Computed values

PET-OMat-S (machine-learned potential) predicts that GeSi$_{2}$N$_{4}$ (Pm, #6) (+0.5% uniaxial strain along [010]) has a mean atomic volume of 11 Å³/atom. GGA-PBEsol predicts that a sheet of MoSe$_{2}$ (+2% uniaxial strain in its plane, at right angles to a shortest lattice vector, other dimensions held) (remark: without LO-TO splitting) has a highest optical phonon frequency at Γ of 353 cm^-1. GGA-PBEsol gives modified-fluorite RuO$_{2}$ (at 6 GPa) a density of states N(E) averaged over approximately E$_{F}$ ± 0.4 eV of 0.512 states/eV per atom. GGA-PBEsol gives CuCoTiO$_{4}$ (Imma, #74) (-1.5% biaxial strain in the (001) plane, other dimensions held) a theoretical electronic band gap of 0.5 eV. rev-vdW-DF2 gives Li$_{2}$HCl (R$\bar{3}$m, #166) (+2% uniaxial strain along [1-100]) a theoretical electronic band gap of 3.9 eV. DFT-LDA gives CaMoS2Cl (I-4m2) (+3% uniaxial strain along [100], other dimensions held) (remark: doubtful) a strain energy of 5.897 meV per atom. GGA-PBEsol predicts that delta′-Ti$_{2}$N (-1.5% biaxial strain in the (100) plane) has a theoretical electronic band gap of 0.0 eV. GGA-PBE gives KLiTa$_{2}$O$_{6}$ (R32, #155) a directionally averaged hole effective mass (harmonic mean) of 2.165 m_0. PET-MAD-S 1.6 (machine-learned potential) gives Cd$_{4}$Hg$_{3}$SeTe$_{6}$ (R3m, #160) a mean atomic volume of 34 Å³/atom. GGA-PBEsol gives hexagonal Gd2O3 (P-3m1) (-1% uniaxial strain along [11-20]) (remark: doubtful) a CBM effective mass of 3.15 m_0. GW (G0W0 from PBE) predicts that ordered Sn$_{0.125}$Si$_{0.875}$ (P$\bar{4}$m2, #115) has a theoretical minimum direct band gap of 0.824 eV. GGA-PBEsol predicts that NiCuAl$_{2}$ (P4/mmm, #123) (+1% uniaxial strain along [001]) has a lowest q = 0 optical phonon frequency ν$_{opt}$ (minus sign if imaginary) of 150.5 cm^-1. r²SCAN gives HfZrWC (P$\bar{6}$m2, #187) (-1% uniaxial strain along [0001]) an avg. transverse strain ε$_{T}$ of 0.238 %. GGA-PBE gives Ag2Au2PF (P4mm) (at 10 GPa) a density of states N(E) averaged over approximately E$_{F}$ ± 0.2 eV of 0.381 states/eV per atom. GGA-PBEsol predicts that HgZnSSe (R3m, #160) (+2% biaxial strain in the (0001) plane) has a mean atomic volume of 24 Å³/atom. PET-OMAD-S (machine-learned potential) predicts that Ge$_{3}$C (P$\bar{4}$m2, #115) has a lowest q = 0 optical phonon frequency ν$_{opt}$ (minus sign if imaginary) of 117.0 cm^-1. PW91 gives Ta$_{2}$O$_{5}$ (Pmmn, #59) (+3% biaxial strain in the (100) plane, other dimensions held) a theoretical minimum direct band gap of 2.932 eV. Measurements on unstrained Ta2O5 (Amm2) find a band gap of 4.0 eV (powder, diffuse reflectance). HSE predicts that Eu3STe2 (P-3m1) has a net magnetic moment μ of 3.5 μ_B/atom. GGA-PBEsol gives rutile ZnF$_{2}$ (+3% uniaxial strain along [001], other dimensions held) (remark: doubtful) a directionally averaged hole effective mass (harmonic mean) of 1.745 m_0. GGA-PBE predicts that ordered Mg$_{0.75}$Zn$_{0.25}$O (P$\bar{4}$3m, #215) (-1% biaxial strain in the (001) plane) has a mean atomic volume of 12 Å³/atom. PET-OMat-S (machine-learned potential) gives WO3 (P4/nmm) (+1.5% uniaxial strain along [001]) (remark: doubtful) a strain energy of 2.263 meV per atom and a σ$_{uniaxial}$ (tensile > 0) of 2.875 GPa. DFT-LDA gives Hf3N4 (Fd-3m) a CBM effective mass of 0.23 m_0. GGA-PBE gives Mn$_{2}$NiCo (Pmm2, #25) a crystal density of 8.935 g/cm³, a mean NN distance of 2.434 Å, a unit cell dimension a of 2.474 Å, a cell parameter along the b axis of 3.937 Å, a c-axis lattice parameter of 4.340 Å and a mean distance d$_{avg}$ of the 12 nearest atoms from the Ni site of 2.462 Å. GGA-PBEsol gives HfNbN$_{2}$ (P$\bar{6}$m2, #187) (at 10 GPa) a density of states N(E) averaged over approximately E$_{F}$ ± 0.2 eV of 0.322 states/eV per atom and an average Fermi velocity of 4.879 10⁵ m/s.